DFT results

At the r²SCAN level, LiO2 in P4/mbm shows a volume of 8.2 Å³ per atom. Experimentally, LiO2 (Fm-3m) has a volume of 8.59 Å³/atom (diffraction).

At the HSE level, orthorhombic O12 Sn1 Th5 in Pca2$_{1}$, no. 29 shows a volume of 14.1 Å³ per atom.

At the r²SCAN level, ZnAl2O4 spinel in Fd-3m shows a volume of 9.4 Å³ per atom. In the lab, it shows a volume of 9.44 Å³/atom (diffraction).

At the r²SCAN level, rhombohedral Nb2 O15 Sr4 Ti3 in R$\bar{3}$m, no. 166 shows a volume of 12.6 Å³ per atom.